Calculated properties

When Sn3HgCs2S8 (P212121) is measured, a = 7.667, b = 12.341, c = 17.901 Å (293 K, diffraction, on the paper's own axes). Within PBEsol, orthorhombic Sn$_{3}$HgCs$_{2}$S$_{8}$ (P2$_{1}$2$_{1}$2$_{1}$, No. 19) is found to have a unit cell dimension a of 7.678 Å, a b-axis length of 12.338 Å and a lattice parameter c of 17.948 Å.